Computed values

compound, space group, case, theory, cell volume per atom [Å3/atom], experiment
CoPtPdNi5, "P4/mmm, #123", -1% strain applied along the [110] axis, GGA-PBEsol, 11.6, -
Sc4Pt2AuNi, "R-3m, #166", P = 8 GPa, GGA-PBEsol, 16.3, -
Mg2NiSe4, "Imma, #74", -, PET-OMAD-S (machine-learned potential), 21.7, -
L12 TiRh3, -, (110) in-plane biaxial strain of +1.2%, r²SCAN, 14.2, unstrained TiRh3 (Pm-3m): volume = 13.96 Å³/atom (diffraction)
Co2Pd3Fe, "Pmm2, #25", -0.5% strain applied along the [001] axis, AM05, 12.8, -
Au8Ag, "I4/mmm, #139", -, r2SCAN+rVV10, 17.3, -
CaCoNiSi2, "P42/mmc, #131", -, SevenNet-0 (machine-learned potential), 15.2, -
PbMg2Se2Te, "P3m1, #156", -, GGA-PBEsol, 24.6, -
HfCuGe, "P63/mmc, #194", -, HSE, 16.0, -
PdSe2, Pa-3, -, r²SCAN, 20.2, PdSe2 (Pbca): volume = 21.20 Å³/atom (diffraction)
YSi2, P6/mmm, +1% uniaxial strain along [0001], GGA-PBEsol, 18.7, unstrained YSi2 (P6/mmm): volume = 17.53 Å³/atom (diffraction)
RbAlSe2O8, "P-3m1, #164", P = 8 GPa, GGA-PBEsol, 13.4, -
BaIrSnO6, P312, -, r²SCAN, 15.9, -
Ga3Al5PAs7, "Pm, #6", -0.8% strain applied along the [001] axis, HSE, 22.4, -
CdCu2I4, "I-42m, #121", -, GGA-PBEsol, 31.8, -
HfNb2P, "Cmcm, #63", -, r²SCAN, 17.4, -
C20H14N2O8, "P-1, #2", P = 8 GPa, r2SCAN+D4, 7.5, "C20H14N2O8 (P-1) at ambient pressure: volume = 9.84 Å³/atom (296 K, diffraction)"
InAl3P2SbAs, Cm, +1% biaxial strain in the (100) plane, GGA-PBEsol, 24.5, -
TiMnIrRu, "P42/mmc, #131", -, r2SCAN+rVV10, 14.0, -
In2Sb4O8BrCl, "I4/mmm, #139", -, r²SCAN, 15.5, -
Ba5Sb2OTe, "P4/mmm, #123", -, vdW-DF3-opt1, 37.2, -
La4PtO8, "Cmmm, #65", P = 6 GPa, r2SCAN+D3(BJ)-ATM, 13.8, -
Pb5S2SeTe2, "I4mm, #107", (110) in-plane biaxial strain of +1.6%, MACE-MPA-0 (machine-learned potential), 32.6, -
Ir4Mn, "C2/m, #12", P = 2 GPa, GGA-PBEsol, 13.5, -